Calculated properties

- CrHf4N5 [R-3m, No. 166]: r²SCAN formation enthalpy -1.6 eV per atom
- SrIn2O4 [P6322]: HSE06 calculated electronic band gap 2.4 eV [measured: SrIn2O4 (Pnma): optical gap 3.8 eV (from a Tauc plot, at an unstated temperature, by diffuse reflectance, on a powder)]